First-principles data

monoclinic GeSi13 [Cm, no. 8] ((001) biaxial strain, ε = -1.5%) was studied in GGA-PBE, where its calculated band-gap energy equals 0.43 eV. tetragonal NbTaSrLi2O7 [I4mm, no. 107] was studied in GGA-PBEsol, where its density equals 5.744 g/cm³ and its avg. NN distance rNN equals 2.028 Å. Within MACE-MPA-0 (machine-learned potential), Zr2PtNiSi2 [P21/m] is found to have a Voigt–Reuss–Hill shear modulus of 90.41 GPa and a modulus of elasticity (Hill average) of 230.2 GPa. Within AM05, trigonal GaIn2P3 [P3m1, no. 156] is found to have a calculated minimum direct band gap of 0.403 eV. Within r²SCAN, orthorhombic W2TiCN2 [Amm2, no. 38] (remark: doubtful) is found to have an electronic DOS in a window of about ±0.2 eV centered on the Fermi energy of 0.045 states/eV per atom. Zr3HfO8 [P-4m2] was studied in GGA-PBEsol, where its formation energy equals -3.57 eV/atom. Experimentally, PbTe (Fm-3m) has a volume of 33.61 Å³/atom (298 K, diffraction). Within GGA-PBE, B1 lead(II) telluride is found to have a volume of 35.8 Å3/atom. Measurements on ScRu (Pm-3m) find a = 3.203 Å (experimental lattice constant quoted from earlier work) and a density of 7.4 g/cm³ (B2). Within GGA-PBEsol, B2 ScRu [Pm-3m] is found to have a unit cell dimension a of 3.169 Å, a density of 7.619 g/cm³, an avg. NN distance rNN of 2.744 Å, a minimum first-shell coordination distance d_min of Ru of 2.744 Å and a distance from ruthenium to the furthest atom in its first coordination sphere of 2.744 Å. monoclinic ordered Mg0.5Zn0.5SiN2 [P21, no. 4] (-0.8% uniaxial deformation along [100]) was studied in GGA-PBEsol (remark: doubtful), where its mh* (harmonic average over directions) equals 1.299 m_0. Within DFT-LDA, hexagonal HgCaGeSe3 [P-6, no. 174] is found to have a calculated band-gap energy of 0.62 eV. tetragonal Ag2Sc [I4/mmm, no. 139] (with the lattice vectors of ScCu2) was studied in GGA-PBE, where its electronic DOS in a window of about ±0.2 eV centered on the Fermi energy equals 0.330 states/eV per atom, its ⟨vF⟩ equals 5.606 10⁵ m/s, its Drude ħω_p (rms average over x, y and z) equals 4.658 eV, its in-plane Drude plasma frequency equals 4.948 eV, its Drude ħω_p (c-axis component) equals 4.016 eV and its bulk resistivity × MFP, directional mean equals 14.77 10⁻¹⁶ Ω m². NiAgCu2In2 [P-6m2] (at 4.5 GPa) was studied in GGA-PBE, where its electronic DOS in a window of about ±0.2 eV centered on the Fermi energy equals 0.315 states/eV per atom. triclinic MoTaW12 [P-1, no. 2] was studied in r²SCAN, where its unit cell dimension a equals 5.262 Å, its lattice constant b equals 5.263 Å, its unit-cell parameter c equals 9.410 Å, its density equals 18.40 g/cm³, its avg. NN distance rNN equals 2.736 Å and its minimum first-shell coordination distance d_min of Ta equals 2.744 Å. Within GGA-PBEsol, rhombohedral Cd2AsCl [R3m, no. 160] ((0001) biaxial strain, ε = +1.2%) is found to have a strain perpendicular to the (0001) plane of -1.150 %. orthorhombic ZrAlScO5 [Amm2, no. 38] (under 6 GPa pressure) was studied in WC, where its calculated band-gap energy equals 4.19 eV. Within PET-MAD-S 1.6+D3(BJ) (machine-learned potential), B7P3Sb4 [R3m] is found to have a bulk modulus B0 of 133 GPa. Within DFT-LDA, B2 RhZn is found to have a C44 of 140.8 GPa, an isotropic Poisson ratio (VRH) of 0.310, a longitudinal sound velocity vl (polycrystalline) of 5.684 km s⁻¹, a transverse acoustic velocity vT in polycrystalline form of 2.981 km s⁻¹ and a Debye temperature ΘD from the average sound velocity of 424.7 K. Within MEAM (force field), MnFe [P4/mmm] (+1.6% uniaxial strain along [001]) is found to have a volume of 12.1 Å3/atom. Within GGA-PBE, β-Sn3N4 [P63/m] is found to have a formation energy of 0.31 eV/atom. PbSi3C2Ge2 [P3m1] (at 12 GPa) was studied in GFN1-xTB (tight binding), where its volume equals 15.6 Å3/atom. In experiments on GaP (F-43m), the volume is 20.24 Å³/atom (diffraction). Within rSCAN, zinc-blende GaP [F-43m] is found to have a volume of 20.5 Å3/atom. Within PET-OMat-S (machine-learned potential), Sn3PbTe4 [Pm-3m] is found to have a volume of 33.6 Å3/atom. tetragonal ScLa [P4/mmm, no. 123] ((001) biaxial strain, ε = -1%) was studied in optB88-vdW, where its electronic DOS in a window of about ±0.2 eV centered on the Fermi energy equals 1.144 states/eV per atom, its ⟨vF⟩ equals 3.783 10⁵ m/s, its E_strain equals 0.583 meV/atom and its average of the two in-plane principal stresses (tension taken as positive) equals -0.371 GPa. When Ge (Fd-3m) at ambient pressure is measured, the longitudinal speed of sound is 5400 m/s (low frequency) and the transverse speed of sound is 3.26 km/s. When Ge (diamond cubic, Fd-3m) at ambient pressure is measured, the Poisson's ratio is 0.278 (125 to 375 K). When Ge (diamond, Fd-3m) at ambient pressure is measured, the Debye temperature is 370 K (0 K). diamond-cubic germanium (under 1.5 GPa pressure) was studied in GGA-PBE, where its isotropic Poisson ratio (VRH) equals 0.214, its longitudinal sound velocity vl (polycrystalline) equals 4.946 km s⁻¹, its transverse acoustic velocity vT in polycrystalline form equals 2.985 km s⁻¹ and its Debye temperature ΘD from the average sound velocity equals 342.6 K. Within r²SCAN, a sheet of WMoO6 (-2% biaxial strain in its plane) (remark: doubtful) is found to have an ionisation energy of 9.07 eV. orthorhombic CrMo7N8 [Pmm2, no. 25] was studied in GGA-PBEsol, where its volume equals 9.6 Å3/atom. monoclinic Mn6VSbO12 [C2/m, no. 12] was studied in PBE+U, where its maximum local spin moment equals 4.040 μ_B. Within HSE, a sheet of MnBi2Te4 (+1.6% biaxial strain in its plane) is found to have a maximum local spin moment of 4.444 μ_B. Within r²SCAN, tetragonal Pd2SrAs2 [I4/mmm, no. 139] ((001) biaxial strain, ε = +3%) is found to have a strain perpendicular to the (001) plane of -2.932 %. Within r²SCAN, orthorhombic MoW2Si6 [C222, no. 21] (remark: without LO-TO splitting) is found to have a highest phonon wavenumber at q = 0 (without LO–TO splitting) of 424 1/cm. cubic MgCNi3 [Pm-3m, no. 221] was studied in vdW-DF2, where its electronic DOS in a window of about ±0.2 eV centered on the Fermi energy equals 0.889 states/eV per atom. Within GGA-PBEsol, monteponite (cadmium(II) oxide) (remark: doubtful) is found to have an isotropic Poisson ratio (VRH) of 0.350 and a longitudinal sound velocity vl (polycrystalline) of 5.022 km s⁻¹.